Crystal  Space group  System  experiment  Method  Remark  V/N [Å³ per atom]
wurtzite InAs  -  -  InAs (F-43m): volume = 27.79 Å³/atom (diffraction)  PBE+D3(BJ)  -  28.6
In₂Ga₂AlP₅  No. 160  -1.2% (0001) biaxial strain  -  PET-OMat-S (machine-learned potential)  -  22.6
wurtzite CdSe  -  -0.75% (0001) biaxial strain  unstrained CdSe (P63mc): volume = 28.05 Å³/atom (diffraction)  vdW-DF-C09  -  27.8
SnSi₅Ge₅C  No. 6  +1% [100] uniaxial strain  -  GFN1-xTB (tight binding)  -  21.3
Ba2AgAuP2  P-6m2  -  -  LDA  -  24.3
CaAg₂GeO₄  No. 121  +2.4% [100] uniaxial strain  -  LDA  -  14.6
GeSe2  P42/mnm  -  -  MACE-MPA-0 (machine-learned potential)  doubtful: it relaxed to a cell whose proportions differ from the given one's by over 8%  24.4
HgCdTe₂  No. 115  -  -  GGA-PBE  -  36.3
GaAl2AsSb2  P3m1  -2.25% biaxial strain in the (0001) plane  -  SevenNet-0 (machine-learned potential)  -  27.0
MgBr2  P63/mmc  -  -  PBEsol+D3(BJ)  -  29.9
wurtzite InP  -  -  InP (F-43m): volume = 25.03 Å³/atom (diffraction)  GFN1-xTB (tight binding)  -  26.7
GaAlN₂  No. 156  -1.5% (0001) biaxial strain  -  GGA-PBE  -  10.9